{"compound": "trigonal elemental selenium", "space_group": "P3121, trigonal", "system": "(10-10)-plane biaxial strain: -1%", "method": "PET-OMat-S+D3(BJ) (machine-learned potential)", "mean atomic volume [Å3/atom]": 25.1, "experimental value": "unstrained Se (P3121): volume = 27.26 Å³/atom (diffraction)"}
{"compound": "Sc2TiInO", "space_group": "P4/mmm, tetragonal", "method": "r2SCAN", "mean atomic volume [Å3/atom]": 16.7}
{"compound": "Cs4Ca4SbPAs2", "space_group": "I4mm", "method": "optPBE-vdW", "mean atomic volume [Å3/atom]": 38.6}
{"compound": "AlBN2", "space_group": "P-4m2, tetragonal", "method": "LAK", "mean atomic volume [Å3/atom]": 8.1}
{"compound": "AgHg2InSe3S", "space_group": "Cm, monoclinic", "method": "HSE06", "mean atomic volume [Å3/atom]": 27.9}
{"compound": "InAl4N5", "space_group": "Imm2", "method": "r2SCAN", "mean atomic volume [Å3/atom]": 11.3}
{"compound": "Mg4SeTe3", "space_group": "R3m, rhombohedral", "system": "(0001)-plane biaxial strain: -2.4%", "method": "PBEsol+D3", "mean atomic volume [Å3/atom]": 30.3}
{"compound": "eta-AuSn4", "space_group": "Ccce, orthorhombic", "system": "(001)-plane biaxial strain: +0.8%", "method": "HSE03+SOC", "mean atomic volume [Å3/atom]": 25.6, "experimental value": "unstrained AuSn4 (Aea2): volume = 24.84 Å³/atom (diffraction)"}
{"compound": "LaCu2Al", "space_group": "R-3m, rhombohedral", "method": "PBEsol+D3(BJ)", "mean atomic volume [Å3/atom]": 18.2}
{"compound": "Ir4Sb4Se3S", "space_group": "R3, rhombohedral", "method": "PBEsol", "mean atomic volume [Å3/atom]": 19.3}
{"compound": "Nd3PbN", "space_group": "Pm-3m, cubic", "method": "LDA+U", "mean atomic volume [Å3/atom]": 23.5}
{"compound": "RuB", "space_group": "P-6m2", "system": "+3.6% biaxial strain in the (11-20) plane", "method": "PBEsol", "mean atomic volume [Å3/atom]": 10.4}
{"compound": "Zn3CdSe4", "space_group": "Amm2, orthorhombic", "method": "HSE06", "mean atomic volume [Å3/atom]": 25.8}
{"compound": "NbAuLi", "space_group": "Cmme, orthorhombic", "method": "PBEsol", "mean atomic volume [Å3/atom]": 16.5}
{"compound": "KNaIn2I3Br", "space_group": "Pm, monoclinic", "method": "PET-OMAD-S (machine-learned potential)", "mean atomic volume [Å3/atom]": 37.7}
{"compound": "CuTlTe2", "space_group": "I-42d, tetragonal", "method": "LDA", "mean atomic volume [Å3/atom]": 30.3}